Computed values

Cu3VSe4 (space group P-43m) was studied in PBEsol, where its lattice parameter a equals 5.516 angstrom. In experiments on it, a = 5.564 Å (X-ray diffraction). Within r2SCAN+SOC, the (100) facet of VWN₂ (space group Imm2, orthorhombic) (slab thickness = 9.8 Å) (remark: doubtful: it includes the strain energy of another functional's geometry) is found to have a specific surface energy of 2.8 J/m^2. ordered MoS₁.₅Se₀.₅ (space group P3̄m1, trigonal) was studied in PBE+D3(BJ), where its lattice parameter a equals 3.179 angstrom and its c equals 24.47 angstrom. Within HSEsol, LaY₃N₄ (space group Pm3̄m, cubic) (remark: doubtful: it includes the strain energy of another functional's geometry) is found to have a ΔH_mix relative to LaN (Fm3̄m) and YN (Fm3̄m) of 79.72 meV atom⁻¹. Within r2SCAN, Cs₂Mg₂BrCl₂I₃ (space group Pm, monoclinic) (remark: doubtful: it includes the strain energy of another functional's geometry) is found to have a ΔH_mix relative to Cs₂Mg₂Br₃I₃ (Pm) and Cs₂Mg₂Cl₃I₃ (Pm) of -3.004 meV atom⁻¹. Within PBEsol, a neutral missing I atom (v_I) in CsCl-type TlI (32-atom simulation cell) (remark: doubtful) is found to have a calculated widest gap in the density of states around E_F of 1.468 eV and a calculated occupied-unoccupied gap of 0.000 eV. Measurements on undoped TlI (Cmcm) find a band gap of 2.8 eV. ordered AlAs₀.₅Sb₀.₅ (space group P3m1, trigonal) was studied in PBE+D3(BJ), where its V/N equals 26 Å^3/atom. A neutral missing In atom (v_In) (site 2 of 3) in In₃GaAlN₅ (space group R3m, rhombohedral) (30 atoms per supercell, pure elements as reference) was studied in PBE, where its defect formation enthalpy ΔH_f equals 5.6 eV. Within PBEsol, the (100) facet of FeBiI (space group Pmn2₁, orthorhombic) (slab thickness = 5.6 Å) is found to have a specific surface energy of 0.5 J/m^2. K₂WBr₆ (space group Fm3̄m, cubic) was studied in PBEsol (remark: doubtful: it includes the strain energy of another functional's geometry), where its E_form equals -1.1 eV per atom. In the lab, K2WBr6 (phase not stated) shows a formation enthalpy of -1085 kJ/mol, or -1.249 eV/atom (single crystal, 298 K). Within PBE0@PBE, neutral antisite Sn on the Hf sublattice (Sn_Hf) (site 3 of 3) in SnHf₃O₈ (space group P3m1, trigonal) (36-atom simulation cell) is found to have a calculated widest gap in the density of states around E_F of 5.801 eV and a calculated occupied-unoccupied gap of 5.801 eV. Within PBEsol, the (010) surface of Mg2SnS3 (space group Immm) (13.7 Å film) is found to have a calculated energy gap of 1.0 eV.